NbO6TaV in No. 8, parallel spins
functional: DFT-PBEsol
a-axis length: 9.843 Å
b: 3.697 Å
c: 6.683 Å
ρ: 6.402 g cm⁻³
⟨dNN⟩: 1.891 Å

Cu2FrLiNa2P2 in No. 12
functional: B3PW91
threshold energy for strong absorption (10 per micrometer): 2.362 eV
power reflection coefficient at 589 nm: 28.72 %
n at 589 nm: 3.295
absorption index k at 589 nm: 0.211
n at 193 nm: 1.500
absorption index k at 193 nm: 1.680

ScNb2O6 in P21/c
functional: DFT-HSE06
remark: doubtful: it includes the strain energy of another functional's geometry
formation energy: -3.02 eV atom⁻¹

Fe2Nb3W in No. 123, (110)-layered antiferromagnetic order
functional: DFT-r2SCAN
D(E) averaged from about 0.4 eV below to about 0.4 eV above EF: 0.934 states/eV per atom
largest atomic spin magnetic moment: 1.875 μ_B
E − EFM (reference started ferromagnetic): 139.9 meV per Fe atom

PtRh2Y3 in No. 123
functional: PET-OMAD-S (machine-learned potential)
formation energy: -0.93 eV atom⁻¹

rock-salt InN in Fm-3m, -1.6% biaxial strain in the (001) plane
functional: GFN1-xTB (tight binding)
energy relative to the unstrained structure: 7.234 meV atom⁻¹
average in-plane normal stress (+ tensile, − compressive): -5.528 GPa

PdPt2NiGe2 in P3m1, +3% uniaxial strain along [1-100]
functional: DFT (LDA)
D(E) averaged from about 0.2 eV below to about 0.2 eV above EF: 0.395 states/eV per atom

Ge4HfRu4Zr2 in No. 71
functional: DFT-r2SCAN
D(E) averaged from about 0.4 eV below to about 0.4 eV above EF: 0.614 states/eV per atom
Hill-averaged shear modulus GH: 75.61 GPa
Young's modulus (Voigt–Reuss–Hill average): 200.4 GPa
polycrystalline Poisson's ratio ν (Hill average): 0.325
longitudinal wave velocity of the polycrystalline aggregate: 5.490 km/s
polycrystalline transverse sound velocity: 2.793 km/s

Br6In2RbY in No. 146, -1.6% (10-10) biaxial strain
functional: DFT-r2SCAN
energy relative to the unstrained structure: 0.226 meV atom⁻¹
average in-plane normal stress (+ tensile, − compressive): -0.049 GPa

In2O7Si2 in No. 11
functional: r²SCAN+D4
remark: doubtful
hole effective mass mh* harmonically averaged over directions: 3.710 mₑ

Al3Cu3MoNb in No. 25, +2.4% [001] uniaxial strain
functional: DFT-PBEsol
D(E) averaged from about 0.2 eV below to about 0.2 eV above EF: 0.589 states/eV per atom

La2O6PbZr in No. 146
functional: DFT-r2SCAN
volume per atom: 16.3 Å³/atom

Mg2Ni3O8 in C2/m
functional: DFT-r2SCAN
formation energy: -1.59 eV atom⁻¹

NiPdSiSr in No. 187
functional: SCAN
remark: doubtful: it includes the strain energy of another functional's geometry
formation energy: -0.61 eV atom⁻¹

SSe5Zr2 in No. 6
functional: rev-vdW-DF2
volume per atom: 23.3 Å³/atom

RuV7 in No. 139, ε = -4.5% along [001], all other strain components zero
functional: DFT-r2SCAN
⟨dNN⟩: 2.513 Å
shortest V–neighbor distance in the first coordination shell: 2.503 Å
maximum first-shell V–neighbour separation r_max: 2.977 Å

Ti2MnRh2CoAl2 in P-4m2
functional: DFT-HSE06
formation energy: -0.70 eV atom⁻¹

CoScSi2Ta in No. 12, at 8 gigapascals
functional: DFT-PBEsol
D(E) averaged from about 0.2 eV below to about 0.2 eV above EF: 0.664 states/eV per atom

Cu4Sb5Y2 in No. 139
functional: r²SCAN+rVV10
D(E) averaged from about 0.4 eV below to about 0.4 eV above EF: 0.286 states/eV per atom

Al3Ti2Zn3 in No. 47
functional: DFT (LDA)
D(E) averaged from about 0.2 eV below to about 0.2 eV above EF: 0.374 states/eV per atom

AgLaSe in No. 129
functional: DFT-PBEsol
formation energy: -0.86 eV atom⁻¹

Te in No. 152, +1.2% [0001] uniaxial strain
functional: DFT-r2SCAN
calculated smallest direct gap: 0.397 eV
experiment: unstrained Te (hexagonal, P3121): band gap = 0.33 eV

CdF6MnPb in No. 149
functional: WC
formation energy: -2.18 eV atom⁻¹

HgPbSSe in No. 156
functional: PET-OMat-S (machine-learned potential)
formation energy: -0.24 eV atom⁻¹

Ba3ZnSe4 in R-3c
functional: DFT-r2SCAN
hole effective mass mh* harmonically averaged over directions: 0.585 mₑ

Fe2SbZr in No. 194
functional: r²SCAN+rVV10
remark: not the ground state
volume per atom: 16.7 Å³/atom

1T-NbS2, ε = +2% along [11-20], all other strain components zero
functional: r²SCAN+D3(BJ)
calculated band gap Eg: 0.00 eV
experiment: unstrained NbS2 (2H, P63/mmc): band gap = 0 eV (a metal, no gap)

monoclinic AgCNS, +3% [100] uniaxial strain
functional: DFT-r2SCAN
a-axis length: 8.918 Å
b: 8.011 Å
c: 8.058 Å
ρ: 3.844 g cm⁻³
⟨dNN⟩: 1.526 Å
shortest S–neighbor distance in the first coordination shell: 1.639 Å
experiment: AgCNS (C2/c): a = 8.792, b = 7.998, c = 8.207 Å (293 K, X-ray diffraction, on the paper's own axes); unstrained AgCNS (C2/c): density = 4 g/cm³

CoFeSc2 in No. 123
functional: DFT-PBEsol
formation energy: -0.21 eV atom⁻¹

MnFe2PtPd2 in P2/m
functional: PET-OMat-S (machine-learned potential)
remark: not the ground state
bulk modulus K: 156 GPa

Cu4Sc4Se7S in Imm2, on the lattice of Cu4In4Se7S
functional: DFT-HSE06
calculated smallest direct gap: 2.384 eV

AgIrRh4Ni2Al8 in Imm2
functional: SOGGA
volume per atom: 13.1 Å³/atom